cubic PtSn2 [Fm-3m], lattice parameters set to PtGa2 values
functional: PBE+SOC
theoretical band-gap energy: 0.00 eV

tetragonal PbZnO2 [P4/nmm], under biaxial strain of +1% in the (001) plane
functional: PBEsol
remark: without LO-TO splitting
highest phonon wavenumber at q = 0 (without LO–TO splitting): 522 cm⁻¹

Mg2HfSiO6 [R3]
functional: HSE03
theoretical band-gap energy: 6.49 eV

SrSi2 [P-3m1]
functional: LDA
V/N: 22.3 Å³ per atom
experimental value: SrSi2 (P4132): volume = 23.26 Å³/atom (diffraction)